DFT results

Task: estimate the DFT (PBEsol) result for the (100) surface plane of CoFeSi4 (C2/m, no. 12) (12.3-Å-thick slab) (remark: doubtful).
Answer: computed band gap 0.0 eV

Task: estimate the DFT (PBEsol) result for a (110) surface slab of GaZnNi2 (ca. 8 Å thick, outermost gallium exchanged for silicon).
Answer: computed band gap 0.0 eV

In the lab, Cs2TeCl6 (Fm-3m) shows an optical gap of 2.51 eV (powder, optical absorption edge).
Task: estimate the DFT-LDA result for cesium hexachlorotellurate (Cs2TeCl6) (Fm-3m, no. 225).
Answer: computed band gap 2.3 eV

Task: estimate the r2SCAN meta-GGA result for the (110) surface plane of Zr2HfN3 (I4/mmm, no. 139) (6.9-Å-thick slab).
Answer: computed band gap 0.0 eV

Experimentally, GaTe0.5Se0.5 (alloy, monoclinic, C2/m) has a band gap of 1.8 eV (nanostructure, photoluminescence).
Task: estimate the HSE06 hybrid DFT result for a free-standing 2D crystal of Ga2TeSe (R3m, no. 160) (layer count 1).
Answer: computed band gap 2.1 eV

Q: What does HSE06@PBE give for the (101) surface of Bi2O2Se (I4/mmm) (11.2 Å film)?
A: The computed band gap is 2.1 eV.

Task: estimate the r2SCANh result for SnTiBa2O6 (P4/mmm, no. 123).
Answer: computed band gap 3.1 eV

Task: estimate the PBE0@PBE result for a (001) surface slab of lithium nitride hydride (Li4NH) (ca. 10 Å thick, outermost lithium exchanged for silver).
Answer: computed band gap 2.8 eV

Q: What does DFT (PBE) give for NbMnGe (P-62m)?
A: The computed band gap is 0.0 eV.

Experiment gives Ge2SeS (alloy, Pnma) a band gap of 1.38 eV (polarised absorption and photoreflectance).
Q: What does GLLB-SC give for Ge2SeS (Pm)?
A: The computed band gap is 0.7 eV.

Q: What does BLYP give for the (11-20) surface of TaVC2 (R-3m) (4.6 Å film)?
A: The computed band gap is 0.0 eV.

Q: What does DFT-LDA give for a (111) surface slab of cobalt (Co) (ca. 8 Å thick, outermost cobalt exchanged for palladium)?
A: The computed band gap is 0.0 eV.

Task: estimate the DFT (PBEsol) result for the (001) surface of rock-salt ZrC (Fm-3m) (9.3 Å film).
Answer: computed band gap 0.0 eV

When bulk MoB (α, I41/amd) is measured, the band gap is 0 eV (metallic, no gap).
Q: What does DFT (PBEsol) give for the (110) surface of MoB (I41/amd) (4.4 Å film)?
A: The computed band gap is 0.0 eV.

Task: estimate the r2SCAN meta-GGA result for TaBaS3 (P6_3/mmc, no. 194).
Answer: computed band gap 0.0 eV

Task: estimate the DFT (PBEsol) result for BiSbSe3 (Pnma).
Answer: computed band gap 0.7 eV

Q: What does revPBE+D3(BJ) give for a free-standing 2D crystal of Cd2MgCl6 (P-31m, no. 162) (2L)?
A: The computed band gap is 4.2 eV.

In the lab, bulk ZrO2 (monoclinic, P21/c) shows a band gap of 5.83 eV (direct).
Task: estimate the HSE06@PBE result for the (010) surface of monoclinic ZrO2 (P21/c) (7.9 Å film).
Answer: computed band gap 3.6 eV

Task: estimate the r2SCAN meta-GGA result for the (11-20) surface plane of ZnCdTe2 (P3m1, no. 156) (6.6-Å-thick slab).
Answer: computed band gap 2.3 eV

Task: estimate the HSE03 result for the (010) surface of In3Al2PAs4 (Cm) (6.3 Å film).
Answer: computed band gap 1.0 eV

Q: What does HSE06 hybrid DFT give for a (110) surface slab of zinc germanium arsenide (ZnGeAs2) (ca. 8 Å thick, outermost arsenic exchanged for bismuth)?
A: The computed band gap is 0.6 eV.

Task: estimate the HSE06@PBE result for a free-standing 2D crystal of aluminum trichloride (AlCl3) (C2/m, no. 12) (2L).
Answer: computed band gap 6.9 eV

Task: estimate the DFT (PBEsol) result for a (111) surface slab of calcium fluoride (CaF2) (~9 Å thick).
Answer: computed band gap 6.7 eV

Measurements on bulk Nb2O5 (phase not stated) find a band gap of 3.49 eV.
Task: estimate the DFT (PBE) result for the (010) surface plane of niobia (Nb2O5) (Pmmn, no. 59) (19.3-Å-thick slab).
Answer: computed band gap 1.1 eV